First-principles data

[DFT-r2SCAN] HZn2PO5 (P-1), Sb substituting for Zn (site 2 of 2), 12.5% Sb: calculated widest gap in the density of states around EF = 1.923 eV, calculated HOMO-LUMO gap = 1.345 eV
[DFT-HSE06] RbNbS3 (Cm), Bi substituting for S (site 3 of 4), 1 in 18 (remark: doubtful): calculated widest gap in the density of states around EF = 0.982 eV
[DFT-HSE06] K2BaMo2O8 (R-3m): calculated widest gap in the density of states around EF = 5.909 eV, calculated HOMO-LUMO gap = 5.909 eV
[DD-r2SCANH] Ga2AlP2As (P3m1): calculated widest gap in the density of states around EF = 2.113 eV, calculated HOMO-LUMO gap = 2.113 eV
[DFT-r2SCAN] rhombohedral beta-CuCNS, Cu-site Fe (Fe_Cu), site fraction 1/8: calculated widest gap in the density of states around EF = 1.171 eV, calculated HOMO-LUMO gap = 1.171 eV [lab value: undoped CuCNS (beta, hexagonal (rhombohedral), R3m): band gap = 3.6 eV (powder, UV-visible absorption)]
[revPBE0] Mg3CdSe4 (P-43m), Cd-site Zn (Zn_Cd), site fraction 1/8: calculated widest gap in the density of states around EF = 3.793 eV, calculated HOMO-LUMO gap = 3.793 eV
[DFT-HSE06] InGa4Al3N8 (Pm), N-site C (C_N) (site 3 of 8), site fraction 1/16: calculated widest gap in the density of states around EF = 2.603 eV, calculated HOMO-LUMO gap = 0.000 eV
[WC] 24R-SiC (R3m): calculated widest gap in the density of states around EF = 1.647 eV, calculated HOMO-LUMO gap = 1.647 eV [lab value: band gap = 2.73 eV (24R, indirect, exciton energy gap, free-exciton binding energy not added, low temperature, optical absorption and luminescence)]
[DFT-HSE06] BaCa3Se4 (P6_3/mmc): calculated widest gap in the density of states around EF = 2.765 eV, calculated HOMO-LUMO gap = 2.765 eV
[r2SCAN+rVV10] Pb4Sn2SeTe5 (P3m1), Sn-site Sb (Sb_Sn) (next to 3 Se and 3 Te), site fraction 1/6: calculated widest gap in the density of states around EF = 0.414 eV, calculated HOMO-LUMO gap = 0.000 eV
[PBEsol+D3(BJ)] Sr-åkermanite (Sr2MgSi2O7) (P-421m): calculated widest gap in the density of states around EF = 4.573 eV, calculated HOMO-LUMO gap = 4.573 eV [lab value: optical gap = 7.29 eV (powder, 10 K, host exciton peak in synchrotron VUV excitation spectrum)]
[r2SCAN+D3(BJ)] Sr3HfGe2O9 (P-3m1), Se substituting for O (next to 1 Ge and 1 Hf), 1 in 27: calculated widest gap in the density of states around EF = 2.558 eV, calculated HOMO-LUMO gap = 2.558 eV